Calculated properties

* Sr2NiMoO6 (I4/m): DFT-PBE max. atomic moment 1.52 μ_B, magnetisation μ_0M 0.00 T, energetic preference for ferromagnetism over the lowest-lying alternative ordering -61 meV per magnetic atom; vs experiment: ordered moment 1.92 μB (for Ni, 2 K, neutron powder diffraction)
* La2FeGe6 (Amm2): DFT (r2SCAN) max. atomic moment 2.20 μ_B, magnetisation μ_0M 0.00 T, unsigned degree of spin polarisation at E_F 0.0 %, energetic preference for ferromagnetism over the lowest-lying alternative ordering -19 meV per magnetic atom